Benchmark for NpRu2 (Fd-3m)

### Volume
| source | value | notes |
|---|---|---|
| lab | 17.20 Å³/atom | diffraction |
| r2SCAN | 17.64 Å³/atom | calculated |
| SOGGA11 | 16.31 Å³/atom | calculated |
| PET-OMat-S (machine-learned potential) | 17.32 Å³/atom | calculated |
| PBEsol | 16.55 Å³/atom | calculated |
| PBE | 17.38 Å³/atom | calculated |

### Lattice constant a
| source | value | notes |
|---|---|---|
| lab | 7.446 Å | cubic Laves phase (MgCu2 type) |
| PBEsol | 7.351 Å | calculated |